Calculated properties

According to PBE0, monoclinic Ta3VO10 (#6) (under biaxial strain of +2% in the (001) plane, other dimensions fixed) has a theoretical electronic band gap of 3.54 eV.

According to GGA-PBE, monoclinic Li2TeO3 (lithium tellurite) (#9) has a theoretical electronic band gap of 2.74 eV.

At the GGA-PBE level, ilmenite-type magnesium metagermanate (#148) shows a theoretical electronic band gap of 3.66 eV. Experimentally, MgGeO3 (Pbca) has an optical gap of 5.68 eV (polycrystal, 295 K, diffuse reflectance).

At the LDA level, monoclinic Ge2Si3 (#12) ((001)-plane biaxial strain: +2%) shows a theoretical electronic band gap of 0.18 eV.

At the B3LYP level, wurtzite SiGe (P63mc) shows a theoretical electronic band gap of 1.58 eV. In the lab, Si0.5Ge0.5 (alloy, amorphous) shows an optical gap of 1.43 eV (film, hydrogenated a-Si,Ge:H, about 50 at.% Ge, magnetron sputtered, Tauc plot).

At the HSE06@PBE level, hexagonal GST (#164) (uniaxial strain ∥ [11-20]: +2%, transverse dimensions constant) shows a theoretical electronic band gap of 0.52 eV. When unstrained Ge2Sb2Te5 (hexagonal, P-3m1) is measured, the optical gap is 0.5 eV.

According to WC, tetragonal Na2HgO2 (#139) has a theoretical electronic band gap of 1.65 eV.

According to GW (G0W0 from PBE), hexagonal KSnSb (#186) has a theoretical electronic band gap of 0.43 eV. In the lab, it shows an optical gap of 0.54 eV (from a Tauc plot for an indirect gap, at an unstated temperature, by diffuse reflectance).

According to HSE06@PBE, trigonal CdMg3O4 (#156) has a theoretical electronic band gap of 2.58 eV.

According to rSCAN, trigonal Ge2ScGaS5 (#156) (remark: doubtful: the gap is so narrow that the bands may be crossed or inverted) has a theoretical electronic band gap of 0.08 eV.

According to rev-vdW-DF2, WZr2SnTe8 (Pm) (at 4 GPa) has a theoretical electronic band gap of 0.00 eV.

At the LDA level, tetragonal CaHfNi2C2 (#115) shows a theoretical electronic band gap of 0.00 eV.

At the HSE level, monoclinic AuB3O6 (#5) shows a theoretical electronic band gap of 0.00 eV.

According to LDA, an isolated sheet of V4SSeTe6 has a theoretical electronic band gap of 0.00 eV.

According to GGA-PBEsol, SbFeO3 (R3c) (remark: doubtful) has a theoretical electronic band gap of 0.98 eV.

At the PBE+D3(BJ) level, trigonal MgZn3O4 (#156) ((0001)-plane biaxial strain: +1.5%) shows a theoretical electronic band gap of 1.13 eV. In the lab, Mg0.25Zn0.75O (alloy, wurtzite, P63mc) shows a band gap of 3.8 eV (film, 300 K, optical absorption).